crystal, space group, case, method, result, expt.
NaLiMgTe2, P3m1, -, HSE06, theoretical smallest direct gap 2.740 eV, -
MgZnO2, R3m, -1.5% uniaxial strain along [11-20], HSE06, theoretical smallest direct gap 3.359 eV, "MgZnO2 (alloy, P63mc): band gap 4.5 eV (film)"
MgCdHg2Te4, I-42m, -, HSE06, theoretical smallest direct gap 1.051 eV, -
c-boron nitride, -, -, PBEsol+D3, theoretical smallest direct gap 8.848 eV, "BN (hexagonal (h-BN), P63/mmc): smallest direct gap 6.45 eV (film, doped, 300 K, photocurrent excitation spectroscopy)"
In3Ga2AlSb6, P3m1, -, HSE12s, theoretical smallest direct gap 0.247 eV, -
K2SnGeBr6, R3, on the lattice of Ag2SnGeBr6, HSE06, theoretical smallest direct gap 0.770 eV, -
ordered GaAs0.5Sb0.5, Cm, "+3% uniaxial strain along [100], other dimensions held", CAM-B3LYP, theoretical smallest direct gap 2.767 eV, "unstrained GaAs0.5Sb0.5 (alloy, F-43m): band gap 0.81 eV"
InGaSSe, P63mc, -, sX-LDA, theoretical smallest direct gap 1.120 eV, -
MgBi2O6, C2/m, -, HSE06, theoretical smallest direct gap 1.654 eV, "MgBi2O6 (P42/mnm): band gap 1.8 eV (powder, optical band gap)"
boron monosulfide, P-3m1, -, GW (G0W0@HSE06), theoretical smallest direct gap 5.065 eV, -
TaCoCuAl, F-43m, -, B3PW91, theoretical smallest direct gap 1.643 eV, -
Na2BaSnCl6, R3, -, HSE06, theoretical smallest direct gap 4.771 eV, -
ZnAlAsS, R3m, +3% biaxial strain in the (10-10) plane, LDA, theoretical smallest direct gap 0.723 eV, -
Mg3Zn5S7Se, P3m1, -, HLE16, theoretical smallest direct gap 3.197 eV, -
CdBeSSe, P3m1, -, HSE06, theoretical smallest direct gap 1.826 eV; hole mass (harmonic mean over directions) 0.445 m_e, -
SrAgRhH6, F-43m, -, HSE06, theoretical smallest direct gap 4.664 eV, -
GaAl3As2PSb, Cm, -, PBEsol, theoretical smallest direct gap 0.496 eV, -
AuGaI4, I-4, -, GW (G0W0@r²SCAN), theoretical smallest direct gap 3.432 eV, -
InCl2Br, C2/m, -, HISS, theoretical smallest direct gap 5.150 eV, -
Sr2OTe, P4/nmm, on the lattice of Ba2OTe, DD-RSH-CAM+SOC, theoretical smallest direct gap 3.351 eV, -
calcium telluride, P63/mmc, "at 1.5 GPa, started as wurtzite", HISS, theoretical smallest direct gap 3.498 eV, -
YLuPSbO8, I-4m2, on the lattice of YLuPAsO8, PBEsol, theoretical smallest direct gap 3.263 eV, -
beta-tellurium trioxide, -, +2% uniaxial strain along [0001], OFR2, theoretical smallest direct gap 1.334 eV, -
Ga5NP3As, Imm2, -, B3PW91, theoretical smallest direct gap 1.651 eV, -
NaCaSeCl, R3m, -, DD-r²SCANH, theoretical smallest direct gap 4.772 eV, -
KLaZr2O6, Imm2, -, BEEF-vdW, theoretical smallest direct gap 3.662 eV, -
TeSO6, R-3, on the lattice of TeSeO6, HSE06, theoretical smallest direct gap 2.252 eV, -
Cd2MgZn3S6, P1, -, HSEsol, theoretical smallest direct gap 2.841 eV, -
FrCsAgAlCl6, F-43m, -, PBEsol+SOC, theoretical smallest direct gap 2.025 eV, -
zinc-blende gallium nitride, F-43m, +3% biaxial strain in the (110) plane, BEEF-vdW, theoretical smallest direct gap 1.072 eV, "unstrained GaN (zinc-blende, F-43m): band gap 3.27 eV (approximate value)"
GaAlO3, R-3, -, TM, theoretical smallest direct gap 4.275 eV, "GaAlO3 (alloy, R-3c): band gap 6.45 eV (film, XPS energy-loss onset)"
BaSrSbCl, R3m, -, DD-PBE0, theoretical smallest direct gap 1.932 eV, -